Crystal  Symmetry  Case  Method  Remark  Result  expt.
orthorhombic RuGa2  Fddd, #70  -  MACE-MPA-0 (machine-learned potential)  -  cell volume per atom 14.4 Å³/atom  -
trigonal Au3In  P-3m1, #164  -  PBEsol+SOC  doubtful  average band velocity magnitude at EF 7.891 10⁵ m/s  -
tetragonal NiSe  P42/mmc, #131  -  DFT-LDA  -  density of states N(E) averaged over approximately EF ± 0.2 eV 0.528 states/eV per atom; average band velocity magnitude at EF 2.239 10⁵ m/s  -
monoclinic ordered SnS1.5Se0.5  Cm, #8  +1.5% biaxial strain in the (100) plane  r2SCAN+D3(BJ)  -  calculated Eg^dir 1.489 eV  -
ordered SnS0.5Se1.5  -  sheet  r2SCAN meta-GGA  doubtful: the cells may differ in a second way, such as a distortion that only some of them made, so their differences needn't come from the stated change  mean NN distance 2.653 Å; geometric thickness (center to center of the outermost atoms) 3.181 Å; unit cell dimension a 3.796 Å; unit-cell parameter b 6.568 Å; average Sn-site bond length (6 nearest neighbors) 2.682 Å  -
rhombohedral AsFeNi2O6  R3, #146  -  DFT (PBE)  -  cell volume per atom 9.8 Å³/atom  -
SnMgSTe  R3m  -1% biaxial strain in the (0001) plane  rev-vdW-DF2  -  cell volume per atom 25.3 Å³/atom  -
IrCoCu4Al6  P2/m  at 12 GPa  DFT (PBEsol)  -  cell volume per atom 12.6 Å³/atom  -
hexagonal Ca7La  P-6m2, #187  -2% biaxial strain in the (0001) plane  r2SCAN meta-GGA  -  cell volume per atom 41.1 Å³/atom  -
orthorhombic Ti3N2O3  Cmc21, #36  +2.4% biaxial strain in the (001) plane, other dimensions held  PET-OMat-S (machine-learned potential)  -  strain energy per atom 18.07 meV per atom; mean in-plane stress (negative in compression) 9.557 GPa  -
hexagonal Ti  P6/mmm, #191  at 12 GPa  DFT (PBE)  -  density of states N(E) averaged over approximately EF ± 0.2 eV 0.934 states/eV per atom; unscreened plasma energy averaged over polarisation directions 3.627 eV; ab-plane unscreened plasma frequency 3.610 eV; Drude plasma energy ħω_p along the c axis 3.661 eV; ρ × λ (directional average) 11.95 10⁻¹⁶ Ω m²; ρλ perpendicular to the c-axis 11.59 10⁻¹⁶ Ω m²  Ti (P63/mmc) at ambient pressure: plasma energy 2.52 eV (Drude fit by eye to infrared optical constants)
monoclinic CsTlMnO2  C2/m, #12  -  PBE+U  -  maximum local spin moment 4.480 μB  -
rhombohedral SrAl2HfO6  R32, #155  at 4 GPa  r2SCAN meta-GGA  -  cell volume per atom 10.0 Å³/atom  -
CaSrTi2O6  Pmm2  +2.25% uniaxial strain along [100], other dimensions held  DFT (PBE)  -  strain energy per atom 4.835 meV per atom; uniaxial stress (+ tensile, − compressive) 5.592 GPa  -
fluorite-type Al2Cu  Fm-3m  -0.5% biaxial strain in the (111) plane  DFT-LDA  -  cell volume per atom 15.1 Å³/atom  unstrained Al2Cu (I4/mcm): volume 14.96 Å³/atom (diffraction)
PbTi2SnS6  P4/mmm  -  DFT (PBEsol)  -  density of states N(E) averaged over approximately EF ± 0.2 eV 0.307 states/eV per atom  -
fluorite-type PtGa2  Fm-3m, #225  -  DFT (PBE)  -  incompressibility 112 GPa  -
trigonal VSSe  P3m1, #156  on the lattice of NbSSe  DFT-LDA  -  magnetic moment per atom 0.22 μB/atom  -
L10 TiGa  -  -  PET-MAD-S 1.6 (machine-learned potential)  -  lowest zone-center optical phonon frequency (negative if imaginary) 197.2 cm⁻¹  -
orthorhombic MgCuPCl  Pmm2, #25  -1.5% uniaxial strain along [100]  DFT (PBE)  -  unit cell dimension a 3.444 Å; unit-cell parameter b 4.262 Å; c-axis length 6.148 Å; calculated density 2.839 g/cm³; mean NN distance 2.323 Å; smallest first-neighbour distance of phosphorus 2.204 Å  -
hexagonal ordered W0.25Mo0.75C  P63/mmc, #194  +2.4% biaxial strain in the (0001) plane  r2SCAN meta-GGA  -  density of states N(E) averaged over approximately EF ± 0.4 eV 0.377 states/eV per atom; strain energy per atom 23.99 meV per atom; mean in-plane stress (negative in compression) 14.69 GPa  -
Zn3S2Se  Cm  -  MACE-MPA-0 (machine-learned potential)  -  cell volume per atom 21.4 Å³/atom  -
orthorhombic ordered PbTi0.5Hf0.5O3  Amm2, #38  -  MACE-MPA-0 (machine-learned potential)  -  cell volume per atom 13.9 Å³/atom  -
cubic Ag3SbTe4  Pm-3m, #221  -  rSCAN  doubtful  density of states N(E) averaged over approximately EF ± 0.2 eV 0.447 states/eV per atom  -
AgAu2Sn  F-43m  -  DFT (PBEsol)  -  cell volume per atom 18.5 Å³/atom  -
rhombohedral Na2VNO6  R32, #155  -  DFT (PBEsol)  -  calculated density 2.506 g/cm³; mean NN distance 1.627 Å; unit cell dimension a 5.430 Å; c-axis length 16.11 Å; average V-site bond length (3 nearest neighbors) 1.654 Å  -
rhombohedral PbAl2HfO6  R32, #155  -  MACE-MPA-0 (machine-learned potential)  without LO-TO splitting  highest Γ-point phonon frequency 750 cm⁻¹  -
rhombohedral Na4HgP2  R-3m, #166  -  DFT (PBEsol)  -  cell volume per atom 25.9 Å³/atom  volume 26.32 Å³/atom (diffraction)
hexagonal AlNbC2  P63mc, #186  -  optB88-vdW  doubtful  direction-averaged hole mass mh (harmonic mean) 0.332 mₑ  -
orthorhombic InNa3O2  Pmmm, #47  -  DFT (PBE)  -  E_form -0.92 eV atom⁻¹  -
Mn2FeVO6  P-1  -  PBE+U  -  unit cell dimension a 5.207 Å; unit-cell parameter b 5.374 Å; c-axis length 7.477 Å  -
InSe  -  sheet  DFT (PBE)  -  ionisation energy 6.05 eV  -